Computed values

DFT-PBEsol run on SiO2 (C2/c, No. 15), biaxially strained by +0.8% in the (010) plane (remark: doubtful) finished: hole mass (harmonic mean over directions) = 2.466 m_e
DFT-PBE run on SnS2 (Fd-3m, No. 227), +2.25% (001) biaxial strain, out-of-plane dimension fixed finished: energy relative to the unstrained cell = 6.122 meV/atom, mean in-plane stress, positive in tension = 1.771 GPa
DFT-PBE run on CsS2O6 (R-3m, No. 166) finished: lowest optical phonon at the zone centre (negative if imaginary) = -487.5 cm⁻¹
DFT-PBE run on hcp Tl, biaxially strained by +1% in the (0001) plane (remark: doubtful: the k-mesh, or the interpolation on it, may be too coarse) finished: volume = 31.9 Å³ per atom [lab value: unstrained Tl (P63/mmc): volume = 28.04 Å³/atom (5 K, diffraction)]
DFT-PBEsol run on NbMo2ReS8, nanosheet, biaxially strained in plane by +2% finished: mean distance to the nearest neighbour = 2.402 Å, height between the outermost atoms = 3.146 Å, shortest distance from Mo to its first shell of neighbours = 2.397 Å, longest distance from Mo to its first shell of neighbours = 2.417 Å
DFT-PBEsol run on NiSi (Fm-3m) finished: density of states within about 0.2 eV of the Fermi level = 0.569 states/eV per atom, mean Fermi velocity = 8.109 10⁵ m/s, energy relative to the P213 structure = 466.4 meV/atom
DFT-PBE run on MgZn4O5 (Imm2, No. 44) finished: calculated smallest direct gap = 1.191 eV [lab value: Zn0.8Mg0.2O (alloy, Fm-3m): smallest direct gap = 4.73 eV (film, abstract says band gap)]
DFT (LDA) run on MgSn3O4 (P4mm) finished: mean electron mass = 0.50 electron masses
DFT (r2SCAN) run on S (C2/m, No. 12) finished: density = 2.706 g/cm³, mean distance to the nearest neighbour = 2.252 Å, lattice constant b = 3.531 Å, β of the conventional cell = 102.7 ° [lab value: S (octahedral (orthorhombic), Fddd): density = 2.07 g/cm³ (273 K)]
EAM (force field) run on TaCoTi (P3m1) finished: volume = 15.6 Å³ per atom
DFT (r2SCAN) run on V4Ni4PbSi3 (P-43m, No. 215) (remark: doubtful) finished: density of states within about 0.4 eV of the Fermi level = 0.765 states/eV per atom, spin polarisation near the Fermi level = 91.01 %, largest spin moment on one atom = 1.635 μB
DFT-PBEsol run on YSc2F9 (Cmmm, No. 65) finished: shear modulus (Hill average) = 36.83 GPa, Young's modulus (Hill average) = 97.04 GPa, Poisson's ratio (Hill average) = 0.318, longitudinal speed of sound in a polycrystal = 7.079 km/s, transverse speed of sound in a polycrystal = 3.661 km/s